Crystal & Symmetry & Case & lab value & Functional & Remark & Volume [Å³ per atom] \\
\hline
cubic KTO (KTaO$_3$) & Pm$\bar{3}$m & uniaxial strain ε = -1.2% along [001] & unstrained KTaO3 (Pm-3m): volume = 12.69 Å³/atom (298 K, diffraction) & SevenNet-l3i5 (machine-learned potential) & - & 13 \\
orthorhombic YRhC$_2$ & Amm2 & uniaxial strain ε = -2% along [010] & - & PET-MAD-S 1.6 (machine-learned potential) & - & 13 \\
rhombohedral ZnHfN$_2$ & R$\bar{3}$m & - & - & DFT (r2SCAN) & - & 14 \\
monoclinic La$_6$AsP$_3$ & Cm & - & - & DFT-PBEsol & - & 31 \\
chalcopyrite lithium indium selenide & I$\bar{4}$2d & - & - & MACE-MPA-0 (machine-learned potential) & - & 27 \\
trigonal Cd$_3$Hg$_3$Se$_5$Te & P3m1 & - & - & PET-OMAD-S (machine-learned potential) & - & 29 \\
monoclinic ZrTiSe$_3$S$_3$ & Pm & - & - & DFT (LDA) & - & 20 \\
rhombohedral Mg$_2$Cd$_5$S$_7$ & R3m & - & - & r2SCAN+rVV10+SOC & - & 24 \\
hexagonal Hf$_2$ZnN & P6$_3$/mmc & external pressure of 3 GPa & - & r2SCAN+SOC & - & 15 \\
hexagonal MgNi$_2$Ga & P6$_3$/mmc & - & - & hybrid DFT (HSE06) & - & 14 \\
rhombohedral CGe$_2$Si$_5$ & R3m & - & - & DFT-PBEsol & - & 18 \\
HfAl5 & Cmmm & +1% uniaxial strain along [001] & - & DFT (r2SCAN) & - & 17 \\
hexagonal TaRhCo & P6$_3$/mmc & (0001)-plane biaxial strain: -1.5% & - & rSCAN & - & 13 \\
tetragonal TaPd$_6$Zn & P4/mmm & - & - & DFT (r2SCAN) & - & 15 \\
monoclinic Ag$_2$PbSnS$_2$Se$_2$ & C2 & - & - & SevenNet-0 (machine-learned potential) & - & 27 \\
tetragonal Cs$_2$NbF$_4$ & I4/mmm & - & - & DFT-PBEsol & - & 19 \\
HfTa2N & P4/nmm & at 2 GPa & - & r2SCAN+D3(BJ) & - & 15 \\
tetragonal K$_2$Mg$_2$AsSb & P4mm & - & - & optPBE-vdW & - & 30 \\
cubic Sc$_3$GaO & Pm$\bar{3}$m & - & - & DFT-PBEsol & - & 16 \\
trigonal BaPbWO$_6$ & P312 & - & - & DFT (r2SCAN) & - & 16 \\
tetragonal YTaGe & P4/nmm & - & - & DFT (r2SCAN) & - & 21 \\
monoclinic La$_6$Sb$_3$Se$_2$S & C2/m & - & - & TM & - & 31 \\
rhombohedral CaGeF$_6$ & R$\bar{3}$m & - & - & DFT (r2SCAN) & - & 12 \\
trigonal LiSrCuF$_6$ & P312 & - & - & hybrid DFT (HSE06) & - & 13 \\
trigonal TiNi$_2$As$_2$ & P$\bar{3}$m1 & - & - & DFT-PBEsol & - & 15 \\
orthorhombic TaVGa & Imma & - & - & HSE12s & - & 15 \\
NiAuIn & Imma & - & - & DFT-PBEsol & - & 18 \\
Ag3Mg2BiO6 & C2/m & - & - & r2SCAN-L & - & 14 \\
tetragonal ZrNbGe & P4/nmm & - & - & DFT (r2SCAN) & - & 19 \\
tetragonal Co$_4$Ni$_4$AsP$_3$ & I4mm & - & - & DFT (r2SCAN) & - & 11 \\
K2NaBr3 & Immm & - & - & vdW-DF & - & 35 \\
orthorhombic Pt$_3$GeSi$_2$ & C222 & - & - & AM05 & doubtful & 16 \\